1. SrGeF6 (strontium hexafluorogermanate) (space group R-3, rhombohedral): HSEsol+SOC volume 17.3 Å³/atom
2. In4Bi (space group P-3m1), +1.6% uniaxial strain along [1-100]: DFT (r2SCAN) volume 27.9 Å³/atom
3. Ag1 Hg1 Li1 Se3 Si1 Te1 (space group P1, triclinic): hybrid DFT (HSE06) volume 26.4 Å³/atom
4. TaTe4 (tantalum tetratelluride) (space group P4/mcc, tetragonal): DFT (r2SCAN) volume 30.3 Å³/atom; vs expt.: TaTe4 (P4cc): volume = 28.89 Å³/atom (diffraction)
5. Al1 Cu1 Ga1 Ru1 (space group F-43m, cubic): optB88-vdW volume 13.6 Å³/atom
6. Ge1 La2 Mg1 O6 (space group R-3, rhombohedral): DFT-PBEsol volume 11.6 Å³/atom
7. Pb1 S2 Sn1 (space group R-3m, rhombohedral), +1.5% (0001) biaxial strain: CHGNet 0.3.0 (machine-learned potential) volume 26.1 Å³/atom
8. Mo1 Se4 W1 (space group P-6m2, hexagonal): GFN1-xTB (tight binding) (remark: doubtful: it relaxed to a cell whose proportions differ from the given one's by over 8%) volume 19.3 Å³/atom
9. Sr2SnSiGe (space group Pm): PBEsol+D3 volume 26.2 Å³/atom
10. CaHfGeO5 (space group C2/c), +1% biaxial strain in the (001) plane: DFT (r2SCAN) volume 13.4 Å³/atom
11. CoCN2 (cobalt carbodiimide) (space group P6_3/mmc, hexagonal): DFT (r2SCAN) volume 8.8 Å³/atom
12. MoSi2-type TaNi2: DFT (LDA) volume 12.5 Å³/atom; vs expt.: volume = 13.23 Å³/atom (diffraction)